First-principles data

formula  space group  case  expt.  method  V/N [A^3/atom]
SrGaInS4  P4/nbm  -  -  MACE-MPA-0 (machine-learned potential)  26
Si2CGe  Pmm2  -1.5% uniaxial strain along [010]  -  optB86b-vdW  16
calcium monoaluminate (CaAl2O4)  P21/m  -  CaAl2O4 (P21/c): volume 12.73 Å³/atom (diffraction)  HSE  10
ordered Cd0.2Mg0.8S0.8Se0.2  I-4m2  -  -  PBEsol+D3  24
Nb6NiGa  Pm-3  -  -  PET-OMat-S (machine-learned potential)  17
Mg2PN3  Cmc21  +0.5% uniaxial strain along [001]  unstrained Mg2PN3 (Cmc21): volume 10.87 Å³/atom (diffraction)  SCAN+rVV10  11
Hf2Zr2O  P-3m1  -  -  GGA-PBEsol  18
K2CoO2F  P-3m1  -  -  BEEF-vdW  13